Calculated properties

Bi2AgY in P4/nmm was studied in DFT (PBEsol), where its phonon contribution to the resistivity at T = 300 K along the best-conducting axis equals 15.38 uOhm cm, its resistivity anisotropy ρ_max/ρ_min equals 2.29, its electron-phonon resistivity at 77 K in the Ziman approximation equals 4.03 uOhm cm, its temperature coefficient of the phonon-limited resistivity at 300 K equals 0.343 % per K, its electron mean free time in the Drude model at 300 K equals 11.7 fs and its unscreened plasma energy ħω_p calculated with the PBEsol functional equals 4.70 eV.
ZnBeO2 in Pna21 (temperature: 300) was studied in r2SCAN meta-GGA, where its maximum directional lattice thermal conductivity at 300 K from the Boltzmann transport equation with r2SCAN equals 24.08 W/m-K, its isotropic average of the lattice thermal conductivity tensor at 300 K without isotopic disorder (phonon Boltzmann equation, r2SCAN meta-GGA) equals 24.08 W/m-K, its 4ph scattering rate Γ_4ph normalised by the total rate for heat-carrying modes at 300 K (BTE with r2SCAN force constants) equals 4.0 %, its phonon mean-free-path at a normalised accumulated thermal conductivity of 0.5 at 300 K (Peierls–Boltzmann equation, r²SCAN) equals 198.8 nm, its κ_lat along the a axis at 300 K from the phonon Boltzmann equation in r2SCAN equals 20.82 W/m-K and its b-axis lattice thermal conductivity at 300 K from the Boltzmann transport equation with r2SCAN equals 23.87 W/m-K.
GeMoO4 in I4_1md was studied in r2SCANh (remark: the magnetic order is undecided), where its magnetic moment equals 0.33 μ_B/atom.
BaGa2SiS6 in P1 was studied in r2SCAN meta-GGA, where its volume per atom equals 23.2 Å³ per atom.
Within r2SCAN meta-GGA, Au2Mg4Ca (211) in P4_2/mnm is found to have a specific surface energy of 0.83 J/m2.
Y3SbO7 in Cmcm was studied in G0W0 with spin-orbit coupling, where its computed energy band gap equals 5.51 eV.
ZnAlF5·2H2O in Imma was studied in HSE06 hybrid DFT, where its computed lowest direct bandgap equals 7.85 eV.
La2TiO5 in Cmcm (temperature: 300) was studied in Boltzmann equation in the hybrid HSE06, where its average lattice thermal conductivity at 300 K from the Boltzmann transport equation (HSE06) equals 3.19 W/m-K, its κL along the lowest-κ direction at 300 K (HSE06, BTE) equals 1.80 W/m-K, its ratio of largest to smallest principal lattice thermal conductivity at 300 K from the phonon Boltzmann equation at the HSE06 level equals 2.67, its mean relative phonon linewidth at 300 K (BTE, HSE06) equals 4.47 % and its κC/(κP + κC) at 300 K (phonon BTE, HSE06) equals 16.11 %.
Within r2SCAN meta-GGA, Sn9Li2Rb3 in Immm is found to have an E_f of -0.23 eV per atom.
Within r2SCAN meta-GGA, SrO2 in I4/mmm is found to have a computed energy band gap of 3.48 eV.
Bi3Se4 in R-3m was studied in r2SCAN, for the best-conducting or the mean polarisation (remark: above a zero of ε1 at 1.19 eV that is too damped to count), where its lowest plasmon excitation energy (polarization-averaged or polarized along the best-conducting direction) equals 16.69 eV.
Within r2SCAN+U, MnNa2TeO6 in R3 (remark: the magnetic order is undecided) is found to have a magnetic moment of 0.30 μ_B/atom.
Within Boltzmann equation in the hybrid HSE06, AgCuHgSnTe4 in I-4 (temperature: 300) is found to have an average lattice thermal conductivity at 300 K from the Boltzmann transport equation (HSE06) of 1.73 W/m-K, a κL along the lowest-κ direction at 300 K (HSE06, BTE) of 1.60 W/m-K, a ratio of largest to smallest principal lattice thermal conductivity at 300 K from the phonon Boltzmann equation at the HSE06 level of 1.12, a mean relative phonon linewidth at 300 K (BTE, HSE06) of 4.30 % and a κC/(κP + κC) at 300 K (phonon BTE, HSE06) of 4.00 %.
Within HSE06 hybrid DFT, SnAl4O8 in C2/m is found to have an aa component of the lattice thermal conductivity tensor at 300 K (phonon Boltzmann equation, DFT-HSE06) of 13.51 W/m-K, a lattice thermal conductivity κb at 300 K from HSE06 BTE calculations of 29.85 W/m-K, a lattice thermal cond. κ_latt ∥ c (T = 300 K, HSE06, Boltzmann eq.) of 16.41 W/m-K, a Λ50 at 300 K (phonon BTE, HSE06) of 48.0 nm, an orientation-averaged phonon thermal conductivity at 300 K excluding phonon-isotope scattering (BTE with the HSE06 hybrid functional) of 20.52 W/m-K and a four-phonon scattering fraction for heat-carrying phonons at 300 K (BTE, HSE06) of 3.5 %.
AlLaCaO4 in Cmcm was studied in HSE06 hybrid DFT, where its computed lowest direct bandgap equals 4.76 eV.
Within r2SCAN meta-GGA, Au2ZnAl2 in P-3m1 is found to have a volume per atom of 17.3 Å³ per atom.
Within HSE06 hybrid DFT, AgBa2TeO6 in I4/m (remark: with a line 100% as strong at 603 cm⁻¹) is found to have a ν (strongest IR line, HSE06) of 342 cm-1.
Within HSE06 hybrid DFT, ordered Mg0.25Zn0.75O in P-43m is found to have a computed lowest direct bandgap of 3.06 eV. Measurements on Mg0.25Zn0.75O (alloy, P63mc) find a band gap of 3.83 eV (film, optical absorption).
Within r2SCAN+rVV10, RbLaCdTe3 in Cmcm is found to have a κ_lat along the a axis at 300 K from the phonon Boltzmann equation in r2SCAN of 1.38 W/m-K, a b-axis lattice thermal conductivity at 300 K from the Boltzmann transport equation with r2SCAN of 0.33 W/m-K, a lattice thermal conductivity along [001] at 300 K obtained by solving the BTE with r2SCAN force constants of 0.75 W/m-K, a phonon mean-free-path at a normalised accumulated thermal conductivity of 0.5 at 300 K (Peierls–Boltzmann equation, r²SCAN) of 11.5 nm, an isotropic average of the lattice thermal conductivity tensor at 300 K without isotopic disorder (phonon Boltzmann equation, r2SCAN meta-GGA) of 0.83 W/m-K and a 4ph scattering rate Γ_4ph normalised by the total rate for heat-carrying modes at 300 K (BTE with r2SCAN force constants) of 14.4 %.
Within strained cells' stresses (r2SCAN), Ca2BiO2(AsO4) in Cmc21 is found to have a longitudinal modulus used as AMSET input of 114 GPa.
Th3N4 in R-3m was studied in r2SCAN meta-GGA, where its volume per atom equals 17.0 Å³ per atom. In experiments on Th3N4 (R-3m), the volume is 16.96 Å³/atom (diffraction).
Within r2SCAN meta-GGA, Ca2PtZn in Amm2 is found to have a theoretical density of 5.81 g/cm^3, an energy above the convex hull of competing phases of 13 meV atom⁻¹, a crystal binding energy relative to isolated atoms of 3.53 eV per atom and a total density of states (TDOS) at EF of 0.51 per eV per atom.
Within r2SCAN meta-GGA, Li2BaPbO4 in I-42m is found to have an electronic contribution to the dielectric constant from r2SCAN of 4.01.
AgZnInSe3 in Cm was studied in r2SCAN+rVV10, where its IR intensity of the strongest mode equals 237 km/mol per formula unit, its total IR intensity per unit volume equals 6.08 km/mol per Å³, its relative contribution of the strongest band to the total infrared intensity equals 25 % and its frequency of the highest optical mode at q = 0 neglecting LO–TO splitting equals 234 cm-1.
Within r2SCAN+rVV10, Zr2LiSb3 (111) in P-4m2 is found to have an E_vac − EF of 4.15 eV.
Co2B (112) in I4/mcm was studied in r2SCAN meta-GGA, where its E_vac − EF equals 4.46 eV.
Ti5HfN6 in C2/m was studied in r2SCAN meta-GGA, where its modulus of rigidity equals 188 GPa and its Young's modulus E equals 462 GPa.
AlHg2CuTe4 in Pmn2_1 was studied in AMSET without the carriers' screening of phonons (r2SCAN's bands fitted to HSE06's, with spin-orbit coupling), where its AMSET-calculated electron mobility μe at 600 K equals 352 cm2/V·s, its AMSET thermopower at n = 10¹⁹ cm⁻³ and T = 600 K equals -114 uV/K, its electron mobility μe at 600 K along the second-highest-mobility axis (AMSET) equals 321 cm2/V·s, its intrinsic electron–polar-phonon scattering rate at 600 K equals 47.7 per ps, its POP share of the total electron scattering rate at 600 K (pure crystal) equals 96 % and its n-type power factor anisotropy at 600 K (AMSET, best-axis peak over worst-axis value at the same doping) equals 1.4.
Within r2SCAN's bands fitted to HSE06's (with spin-orbit coupling), AlCdSbSe in R3m is found to have an Eg used (HSE06+SOC) of 1.06 eV.
GaMg2SbN4 (010) in Pmn2_1 was studied in r2SCAN meta-GGA, where its specific surface energy equals 1.33 J/m2.
ZrB12 in Fm-3m was studied in r2SCAN meta-GGA, where its theoretical density equals 3.63 g/cm^3, its energy above the convex hull of competing phases equals 17 meV atom⁻¹, its crystal binding energy relative to isolated atoms equals 6.38 eV per atom and its total density of states (TDOS) at EF equals 0.10 per eV per atom. Experimentally, it has a density of 3.7 g/cm³ (UB12 type).
Within r2SCAN+rVV10, the (010) surface of CsErCdTe3 in Cmcm (remark: may be polar) is found to have a specific surface energy of 0.64 J/m2.